We ran MS1 on Ca2LaInSe4 [P2/m, No. 10] (remark: doubtful: the gap is so narrow that the bands may be inverted) and found that its harmonic mean of the directional hole effective masses is 0.494 mₑ. We ran rev-vdW-DF2 on Pb5S3Se2 [I4/mmm, No. 139] (remark: doubtful: the gap is so narrow that the bands may be inverted) and found that its harmonic mean of the directional hole effective masses is 0.113 mₑ. We ran r2SCAN+D3(BJ) on Zr4O4Te3S [I4mm, No. 107] (remark: doubtful) and found that its harmonic mean of the directional hole effective masses is 0.381 mₑ. We ran r2SCAN+rVV10 on CaGa2SiN4 [I-42m, No. 121] and found that its harmonic mean of the directional hole effective masses is 1.014 mₑ. When Mg3LuSc2N3O3 [C2/m, No. 12] is calculated with HLE16, the harmonic mean of the directional hole effective masses is 0.374 mₑ. When Tl2SeI4 [I4/mmm, No. 139] is calculated with TASK, the harmonic mean of the directional hole effective masses is 1.315 mₑ. When InGa2TeSSe [Cm, No. 8] is calculated with optB88-vdW, the harmonic mean of the directional hole effective masses is 0.696 mₑ. When a sheet of In7GaSe8 [Cm] (2 layers) is calculated with r2SCAN+D3(BJ)-ATM, the harmonic mean of the directional hole effective masses is 2.938 mₑ. When Ge2PtSe2Te2 [C2/m, No. 12] is calculated with TASK, the harmonic mean of the directional hole effective masses is 0.393 mₑ. We ran r2SCAN+D4 on In3GaSe3S [Pm, No. 6] and found that its harmonic mean of the directional hole effective masses is 0.296 mₑ. We ran SCAN+rVV10 on Ba2SeH2 [P-3m1, No. 164] and found that its harmonic mean of the directional hole effective masses is 0.703 mₑ. We ran MS1 on a 2D slab of GeGaSbSe [P3m1, No. 156] (2 layers) and found that its harmonic mean of the directional hole effective masses is 0.141 mₑ. When In4Al4Se3S5 [Pm, No. 6] is calculated with hybrid DFT (HSE06), the harmonic mean of the directional hole effective masses is 0.578 mₑ. When WMoS3Se [Pmn21] is calculated with r2SCAN+D3(BJ), the harmonic mean of the directional hole effective masses is 0.743 mₑ. When a 2D slab of GaSe2 [P-1, No. 2] (4 layers) is calculated with rVV10 (remark: doubtful), the harmonic mean of the directional hole effective masses is 1.770 mₑ. When AgNbO3 [P21/c, No. 14] is calculated with DFT-PBEsol (remark: doubtful), the harmonic mean of the directional hole effective masses is 1.832 mₑ. We ran DFT-PBEsol on BaNb2O6 [Pbam, No. 55] (remark: doubtful) and found that its harmonic mean of the directional hole effective masses is 1.800 mₑ. When K2Li2PbO4 [C2/m, No. 12] is calculated with vdW-DF-cx, the harmonic mean of the directional hole effective masses is 2.884 mₑ. We ran DFT-PBEsol on LiZrRhPb [F-43m, No. 216] (remark: doubtful) and found that its harmonic mean of the directional hole effective masses is 0.916 mₑ. We ran hybrid DFT (HSE06) on AgZn2TlS4 [I-42m] and found that its harmonic mean of the directional hole effective masses is 0.351 mₑ. We ran r2SCAN+D3(BJ) on a sheet of Sn2PtS6 [C2/m] (2 layers) and found that its harmonic mean of the directional hole effective masses is 0.508 mₑ. When Ca9TeSe2C9 [P-62m] is calculated with DFT-PBEsol, the harmonic mean of the directional hole effective masses is 0.508 mₑ, the G_H is 28.06 GPa, the VRH Young's modulus is 73.00 GPa, the highest Γ-point phonon frequency of the simulation cell is 1718 cm^-1, the median energy of optical transitions is 4.700 eV and the Ca3SeC3–Ca3TeC3 mixing energy (P-6m2 endmembers as reference) is 2.472 meV/atom. We ran DFT-PBEsol on Sr2Cu2OSeF2 [P4mm, No. 99] (remark: doubtful) and found that its harmonic mean of the directional hole effective masses is 0.768 mₑ. We ran r2SCAN-L on KNaPdS2 [Cmc21, No. 36] (remark: doubtful) and found that its harmonic mean of the directional hole effective masses is 2.699 mₑ. When Nb2SbO7F [Cmmm, No. 65] is calculated with DFT-PBEsol, the harmonic mean of the directional hole effective masses is 2.193 mₑ. We ran DFT (LDA) on a 2D slab of TeSe2 [C2, No. 5] (1 layer) and found that its harmonic mean of the directional hole effective masses is 1.325 mₑ. We ran AM05 on BaTa2O6 [P-31m] and found that its harmonic mean of the directional hole effective masses is 1.078 mₑ. When TiS3 [Cmcm, No. 63] is calculated with r2SCAN+D3(BJ), the harmonic mean of the directional hole effective masses is 0.679 mₑ. Experimentally, TiS3 (P21/m) has a hole mass of 0.37 m_e (along a, nano-ARPES). When CsRb2Ag3P2 [R-3m] is calculated with DFT (LDA), the harmonic mean of the directional hole effective masses is 0.461 mₑ. When a sheet of WMoS2Se2 [Pmc21] (2 layers) is calculated with DFT (LDA), the harmonic mean of the directional hole effective masses is 1.246 mₑ. We ran DFT (r2SCAN) on KIn2ClBr2 [I4/mmm, No. 139] and found that its harmonic mean of the directional hole effective masses is 0.383 mₑ. When a 2D slab of SnPtO4 [C2/m, No. 12] (1 layer) is calculated with r2SCAN+D3(BJ) (remark: doubtful), the harmonic mean of the directional hole effective masses is 1.627 mₑ.